First-principles data

According to B3LYP, NaGe3P3 in Pmc2_1, no. 26 has a calculated bandgap energy of 2.28 eV. In the lab, it shows an optical gap of 2.06 eV (at an unstated temperature, by diffuse reflectance).